Compound & Space group & Method & Formation energy per atom [eV per atom] & experimental value \\
\hline
HfZr$_4$Ta$_2$Nb$_3$Al$_{30}$ & I4mm & r2SCAN & -0.45 & - \\
YCuO$_3$ & Pbcm & r²SCAN+U & -2.31 & - \\
CsK2YNb2O8 & P3m1 & r2SCAN & -2.81 & - \\
ScHfOsAl & F$\bar{4}$3m & r2SCAN & -0.53 & - \\
GaAs & - & r2SCAN & -0.45 & formation enthalpy -17 kcal/mol, or -0.369 eV/atom (298 K) \\
V4CN & P-3m1 & r²SCAN+rVV10 & -0.84 & - \\
Ca$_4$Tl$_3$Sn & P4/mmm & r2SCAN & -0.56 & - \\
Mg$_2$Zn$_2$InNS$_4$ & Pca2$_1$ & r2SCAN & -1.04 & - \\
rock-salt ThC & Fm$\bar{3}$m & r²SCAN+rVV10 & -0.43 & formation enthalpy -123.8 kJ/mol, or -0.6418 eV/atom (298 K, standard enthalpy of formation) \\
W$_7$ReC$_8$ & P$\bar{6}$m2 & r2SCAN & -0.16 & - \\
LiCuS & P6$_3$/mmc & r2SCAN & -0.80 & - \\
Hf$_5$Pb$_3$ & P6$_3$/mcm & r2SCAN & -0.12 & - \\